Sr4GeSeCl2 [P2/m] | PBEsol | E_form: -1.63 eV atom⁻¹
Be3CdHg3S7 [R3m], -0.5% uniaxial strain along [0001] | r2SCAN | lattice parameter along the a axis: 3.817 Å | c-axis length: 68.41 Å | ρ: 5.573 g/cm³ | ⟨d_NN⟩: 2.261 Å | distance from mercury to the closest atom in its first coordination shell: 2.452 Å | maximum distance from Hg to its first-shell neighbors: 2.540 Å
RuCrSb2 (ruthenium chromium antimonide) [Pmc2_1], 90-degree spiral spin configuration | AM05 | calculated electronic band gap: 0.00 eV
DyRbSe2 (dysprosium rubidium selenide) [R-3m] | HISS | net magnetization: 1.25 μB/atom
PbB2HfO6 [R-3] | LDA | m_h* (harmonic average over directions): 1.774 mₑ
Nb3Cu [Cmmm] | r2SCAN+rVV10 | electronic density of states near the Fermi level (within about 0.2 eV): 0.763 states/eV per atom | mean carrier speed at the Fermi energy: 4.391 10⁵ m/s
orthorhombic perovskite barium metatitanate | r2SCAN | volume per atom: 13.0 A^3/atom [expt.: volume 12.85 Å³/atom (diffraction)]
WSi (tungsten silicide) [P2_13] | MACE-MPA-0 (machine-learned potential) | volume per atom: 14.7 A^3/atom
GdY3Al4O12 (gadolinium yttrium aluminum oxide) [Pm] | PBEsol | ρ: 5.905 g/cm³ | ⟨d_NN⟩: 1.972 Å | lattice parameter along the a axis: 5.179 Å | unit-cell edge length b: 7.381 Å | c-axis length: 5.326 Å | conventional-cell β: 90.08 degrees
Pt3RuNi4 intermetallic [Pmm2] | HSE06 | calculated electronic band gap: 0.00 eV
Mg2GaN (magnesium gallium nitride) [R-3m] | LDA | elastic Debye temperature θ_D: 430.0 K
BaPtBiO6 [P-31c] | SevenNet-l3i5 (machine-learned potential) | polycrystalline shear wave velocity: 2.132 km s⁻¹ | elastic Debye temperature θ_D: 275.9 K
ordered Hf2In0.5Ga0.5 [Cmmm], ε_[010] = +1.2%, uniaxial | r2SCAN | lattice parameter along the a axis: 4.795 Å | unit-cell edge length b: 10.84 Å | c-axis length: 4.802 Å | ρ: 11.96 g/cm³ | ⟨d_NN⟩: 2.976 Å | distance from indium to the closest atom in its first coordination shell: 2.977 Å
C8H9NOSe [P-1], at 1.5 gigapascals | LDA | calculated electronic band gap: 2.82 eV
AgAlGeS4 [I-4], -2% uniaxial strain along [001] | HSE06 (remark: doubtful) | m_e*: 0.88 mₑ
SrY3Mg4 intermetallic [P4/mmm] | HISS | calculated electronic band gap: 0.00 eV
CoN [F-43m], -2% biaxial strain in the (110) plane | r2SCAN | electronic density of states near the Fermi level (within about 0.2 eV): 0.698 states/eV per atom | mean carrier speed at the Fermi energy: 5.023 10⁵ m/s | E_strained − E_unstrained: 5.996 meV per atom | average of the two in-plane principal stresses (tension taken as positive): -5.092 GPa
Zr2FeIr intermetallic [P4/mmm], 120-degree spiral spin configuration | PBEsol | ⟨d_NN⟩: 2.784 Å
CrRuCo4Al2 [R-3m] | HSE06 (remark: doubtful: the cell isn't fully relaxed) | calculated electronic band gap: 0.00 eV
carbon diselenide [P4_2/mnm], at 3 gigapascals | LDA | m_e*: 0.48 mₑ
In6NP4As [P3m1] | r2SCAN | volume per atom: 24.4 A^3/atom
LaLiGa intermetallic [P6_3/mmc] | r2SCAN | single-crystal elastic constant C33: 38.19 GPa | single-crystal elastic constant C44: 7.05 GPa | polycrystalline Poisson's ratio ν (Hill average): 0.328 | longitudinal acoustic velocity (polycrystalline average): 3.404 km s⁻¹ | polycrystalline shear wave velocity: 1.723 km s⁻¹ | elastic Debye temperature θ_D: 200.5 K
CCl3F3Si [C2/m], at 3 gigapascals | HSE06+D3 | calculated electronic band gap: 7.73 eV
BaCdPt intermetallic [P4/nmm] | PBEsol | ρ: 9.433 g/cm³ | lattice parameter along the a axis: 4.437 Å